Computed values

According to PBEsol, Bi2AcLi2Rb (C2/m) has a K_0 of 22 GPa.
According to MACE-MPA-0 (machine-learned potential), Mn2Zr2CGe2 (I4/mmm) has a K_0 of 124 GPa.
According to MACE-MPA-0 (machine-learned potential), Ag3SbO4 (P-43n) has a K_0 of 72 GPa.
At the PBEsol level, BiBaLiICl5 (P1) shows a K_0 of 23 GPa.
According to PET-OMAD-S (machine-learned potential), VInSe2 (P-6m2) has a K_0 of 55 GPa.
According to r2SCAN, Cr2Pt6B (Fm-3m) has a K_0 of 223 GPa.
At the PBEsol level, ordered Ba0.5Sr0.5TlI3 (R3) shows a K_0 of 15 GPa.
At the PET-MAD-S 1.6 (machine-learned potential) level, Na4Ba4Se3SF4 (I4mm) shows a K_0 of 39 GPa.
At the PBEsol level, MgScGaSe4 (P222) shows a K_0 of 34 GPa.
According to PBEsol, AgCdHgBSe4 (I-4) has a K_0 of 64 GPa.
At the PBEsol level, MoYRa2O6 (Fm-3m) shows a K_0 of 149 GPa.
According to MACE-MPA-0 (machine-learned potential), Co4RuFeSc2C2 (I4/mmm) has a K_0 of 170 GPa.
According to r2SCAN, Ta2Pt2AlIn (P-4m2) has a K_0 of 182 GPa.
According to PBEsol, Y8Cu3Au3Zn2 (I4/mmm) has a K_0 of 82 GPa.
According to PET-OMAD-S (machine-learned potential), Ti4IrRh (P4/mmm) has a K_0 of 165 GPa.
At the PET-MAD-S 1.6 (machine-learned potential) level, Ti4SiN3 (P63/mmc) shows a K_0 of 205 GPa.
At the SevenNet-l3i5 (machine-learned potential) level, Al7Nb5Ta (R3m) shows a K_0 of 158 GPa.
According to HISS, SnAgY2 (P4/mmm) has a K_0 of 68 GPa.
According to PBEsol, ordered Ga0.25Al0.75P0.25Sb0.75 (Amm2) has a K_0 of 59 GPa.
At the PBEsol level, SnPb3S3Se (R3m) shows a K_0 of 58 GPa.
At the PET-OMAD-S (machine-learned potential) level, In3Ag2CuMg6Ba3 (Fmm2) shows a K_0 of 36 GPa.
According to MACE-MPA-0 (machine-learned potential), ordered Rb2Al0.5In2.5 (I4mm) has a K_0 of 14 GPa.
At the MACE-MPA-0 (machine-learned potential) level, GaSn2Sb (I-42d) shows a K_0 of 43 GPa.
At the PET-OMat-S (machine-learned potential) level, AlNi2Hf2Sb (I-42d) shows a K_0 of 127 GPa.
According to SevenNet-0 (machine-learned potential), LaTlSSe (R3m) has a K_0 of 35 GPa.
At the HSE06 level, Cr2W2CN3 (P-6m2) shows a K_0 of 389 GPa.
According to r2SCAN, KLiSe (P4/nmm) has a K_0 of 27 GPa.
According to HSE06, ordered Ta0.5Nb0.5Ni (Imma) has a K_0 of 220 GPa.
According to SevenNet-0 (machine-learned potential), Cr2Ti2C3 (C2/m) has a K_0 of 162 GPa.
According to SevenNet-0 (machine-learned potential), Nb2AlYO8 (C2) has a K_0 of 169 GPa.
According to PBEsol, Ga2SeTe2 (Cm) has a K_0 of 27 GPa. Experimentally, Ga2SeTe2 (defect zincblende, periodic 2D vacancy structures, F-43m) has a bulk modulus of 45 GPa (powder, 300 K, high-pressure X-ray diffraction in diamond anvil cell).
At the PET-OMat-S (machine-learned potential) level, Ti6V6Mn2Cu (Fmmm) shows a K_0 of 143 GPa.